compound	space group	case	method	remark	result	lab value
cubic perovskite monostrontium ruthenate	-	-	DFT (PBEsol)	not the ground state	D(E) averaged from about 0.2 eV below to about 0.2 eV above E_F 0.484 states/eV per atom; DOS spin polarization near E_F 3.54 %; maximum atom-resolved spin moment 1.285 Bohr magnetons	SrRuO3 (Pnma): ordered moment = 1.4 μB (for Ru, at a low temperature, by neutron diffraction, on a powder)
AuTe2I	Pmma	+4.5% shear, axes [010] and [100]	DFT (PBEsol)	doubtful	D(E) averaged from about 0.2 eV below to about 0.2 eV above E_F 0.119 states/eV per atom	-